According to r²SCAN, TiCrN$_2$ (space group C2/m, #12) has a magnetic moment of 0.51 μB per atom. At the HSE12s level, Sc$_3$Rh$_3$Fe$_2$CoCd$_3$ (space group Imm2, #44) (remark: doubtful: it relaxed to a cell whose proportions differ from the given one's by over 8%) shows a magnetic moment of 0.58 μB per atom. According to GAM, CsOsF6 (space group R-3) (+3% uniaxial strain along [1-100]) (remark: doubtful) has a magnetic moment of 0.38 μB per atom. According to GGA-PBEsol, Ca2Co3Ag (space group R-3m) has a magnetic moment of 0.58 μB per atom. According to r²SCAN, Cd$_2$MnS$_3$ (space group P6$_3$mc, #186) (lattice parameters set to Cd$_2$ZnS$_3$ values) has a magnetic moment of 0.83 μB per atom. At the GGA-PBEsol level, Ni$_8$Ga (space group I4/mmm, #139) shows a magnetic moment of 0.33 μB per atom. At the HISS level, CrCoNi2 (space group P4/mmm) (on the lattice of CrCoPt2) (remark: doubtful: it relaxed to a cell whose proportions differ from the given one's by over 8%) shows a magnetic moment of 2.16 μB per atom. At the rVV10+U level, EuSnSeTe (space group R$\bar{3}$m, #166) shows a magnetic moment of 1.75 μB per atom. At the GGA-PBEsol level, Fe2Ni3Ag (space group P4/mmm) shows a magnetic moment of 1.14 μB per atom. At the PBEsol+SOC level, Na$_2$MoBr$_6$ (space group R$\bar{3}$, #148) (under uniaxial strain of -4.5% in the [11$\bar{2}$0] direction) shows a magnetic moment of 0.22 μB per atom. At the GGA-PBEsol level, TiCo$_3$ (space group R$\bar{3}$m, #166) shows a magnetic moment of 0.14 μB per atom. At the GGA-PBEsol level, Ba$_3$CoO$_6$ (space group C2/m, #12) shows a magnetic moment of 0.30 μB per atom. At the r²SCAN level, Sc$_3$Co$_2$Ga (space group P4/mmm, #123) (under uniaxial strain of -3.6% in the [001] direction) shows a magnetic moment of 0.18 μB per atom. At the HSE level, MnAl (space group Pm$\bar{3}$m, #221) ((111) in-plane biaxial strain of -1%) shows a magnetic moment of 1.84 μB per atom. According to PBEsol+SOC, VFeCoGa (space group F$\bar{4}$3m, #216) (+1.6% biaxial (001) strain at constant perpendicular cell length) has a magnetic moment of 0.25 μB per atom. At the r²SCAN level, VPb$_2$I$_6$ (space group C2/m, #12) (lattice parameters set to VSn$_2$I$_6$ values) shows a magnetic moment of 0.33 μB per atom. At the TM level, GdFe2Si2 (space group I4/mmm) (on the lattice of LaFe2Si2) shows a magnetic moment of 1.38 μB per atom. At the r²SCAN level, MnPtO$_3$ (space group R$\bar{3}$, #148) shows a magnetic moment of 0.00 μB per atom. At the HSE level, SrRuO$_3$ (space group Imma, #74) shows a magnetic moment of 0.40 μB per atom. Measurements on SrRuO3 (orthorhombic perovskite, Pnma) find a saturation moment per atom of 0.32 μB (single crystal, magnetization). At the r²SCAN level, HfTiFe$_4$ (space group F$\bar{4}$3m, #216) (remark: doubtful) shows a magnetic moment of 1.19 μB per atom. According to LDA, TiAu5 (space group Cmmm) has a magnetic moment of 0.06 μB per atom. At the rVV10 level, WRe3S6Te2 (space group P3m1) shows a magnetic moment of 0.06 μB per atom. According to mBEEF, Ni$_2$AuCu (space group C2/m, #12) has a magnetic moment of 0.32 μB per atom. At the LDA level, MnNi (space group Pmma) (on the lattice of MnPt) shows a magnetic moment of 0.00 μB per atom. At the optB88-vdW level, BaVNiP$_2$ (space group I$\bar{4}$m2, #119) ((110) in-plane biaxial strain of +1.6%) shows a magnetic moment of 0.19 μB per atom. At the r²SCAN+rVV10 level, MgCu$_2$VTe$_4$ (space group I$\bar{4}$2m, #121) (lattice parameters set to MgCu$_2$SnTe$_4$ values) shows a magnetic moment of 0.13 μB per atom. At the GGA-PBEsol level, Mn$_4$Zn$_3$GaSi$_4$ (space group Amm2, #38) shows a magnetic moment of 0.62 μB per atom. According to GGA-PBEsol, Co4Si (space group I4/m) (-1% uniaxial strain along [001]) has a magnetic moment of 0.82 μB per atom. According to r²SCAN, Mg$_3$Er (space group Fm$\bar{3}$m, #225) has a magnetic moment of 0.69 μB per atom. According to LDA, FeRh$_3$Al$_2$ (space group P4/mmm, #123) has a magnetic moment of 0.67 μB per atom. According to LDA, NiZrF$_6$ (space group R$\bar{3}$m, #166) (lattice parameters set to PdZrF$_6$ values) has a magnetic moment of 0.25 μB per atom. At the GGA-PBEsol level, Pd3FeAg2 (space group P4/mmm) (remark: doubtful: it relaxed to a cell whose proportions differ from the given one's by over 8%) shows a magnetic moment of 0.60 μB per atom.